Calculations on CsFeO2 (P41212) (transition: Néel) with r²SCAN+U fit to orders yield a Curie-Weiss temperature by the fit to orders of -1511 K, a magnon bandwidth by the fit to orders of 142 meV and a magnon speed by the fit to orders of 45.7 km/s. With r2SCAN, we obtain for Yb2ZrS4 (Cmmm) a formation energy of -2.22 eV/atom. Calculations on TlPrAg2Te3 (R3m) with r²SCAN+rVV10 (remark: 4f moments left out) yield a net magnetic moment of 0.00 μB/atom. Calculations on FeRhAs (Pnma) with PBE yield a density of 9.50 g/cm³, a cohesive energy of 4.75 eV/atom and a states at Fermi level of 0.68 per eV per atom. With r2SCAN, we obtain for LaMg3N3 (P-31m) a theoretical least direct gap of 2.14 eV. With r²SCAN+rVV10, we obtain for strontium metavanadate (Pmn21) a volume of 16.0 Å³/atom. Measurements on SrV2O6 (Pnma) find a volume of 12.49 Å³/atom (diffraction). With r2SCAN, we obtain for LiAgO2 (Imm2) a net magnetic moment of 0.00 μB/atom. Calculations on zinc-blende cobalt(II) selenide with r²SCAN+rVV10 yield a theoretical least direct gap of 0.98 eV. With PBE, we obtain for Ta4WB4 (Immm) a formation energy of -0.72 eV/atom. Calculations on K2MoO4 (C2/m) with HSE06 yield a theoretical least direct gap of 6.02 eV. Calculations on InPF6 (R-3m) with DD-r²SCANH with spin-orbit coupling yield a theoretical band gap of 7.84 eV. With r2SCAN, we obtain for Mg2Ni3FeO8 (R3m) a theoretical least direct gap of 0.42 eV. Calculations on MgV2O5 (Cmcm) with HSE06 yield a theoretical least direct gap of 3.86 eV. Calculations on BaLu2O4 (P2/c) with r2SCAN yield a volume of 17.4 Å³/atom. Calculations on BaRhAs (P213) with r2SCAN yield a formation energy of -1.03 eV/atom. With r2SCAN, we obtain for Sc4Mg3Cu2 (I4/mmm) (no spin) a volume of 20.5 Å³/atom. Calculations on barium chlorate (Fdd2) with r2SCAN yield a formation energy of -0.87 eV/atom. In the lab, Ba(ClO3)2 (phase not stated) shows a formation enthalpy of -176.6 kcal/mol (291 K). With r2SCAN, we obtain for magnesium aluminate (P2/c) a density of 3.57 g/cm³ and a cohesive energy of 6.07 eV/atom. Measurements on MgAl2O4 (Fd-3m) find a density of 3.58 g/cm³ (293 K) and a cohesive energy of 6.101 eV per atom. Calculations on manganese sesquioxide (C2/m) with r²SCAN+rVV10 yield a density of 4.98 g/cm³ and a cohesive energy of 5.02 eV/atom. In experiments on Mn2O3 (Ia-3), the cohesive energy is 2267.9 kJ/mol, or 4.701 eV per atom (enthalpy of atomisation at 298 K). In experiments on Mn2O3 (phase not stated), the density is 4.8 g/cm³. Calculations on Pd5Ga3 (Pbam) with PBE yield a volume of 15.0 Å³/atom. Experimentally, it has a volume of 14.35 Å³/atom (diffraction). Calculations on lithium zinc phosphide (P63mc) with r²SCAN+rVV10 yield a density of 3.86 g/cm³ and a cohesive energy of 2.89 eV/atom. With r2SCAN, we obtain for Si4P3H7 (R3) a volume of 16.6 Å³/atom. With r2SCAN, we obtain for Na2Dy2O(PO4)2 (I-42m) (remark: 4f moments left out) a net magnetic moment of 0.00 μB/atom. With PBEsol, Reuss's bound at 300 K, we obtain for HfGeO4 (I41/a) a Reuss bulk modulus at 300 K by PBEsol of 221.3 GPa. Experimentally, it has a bulk modulus of 242 GPa.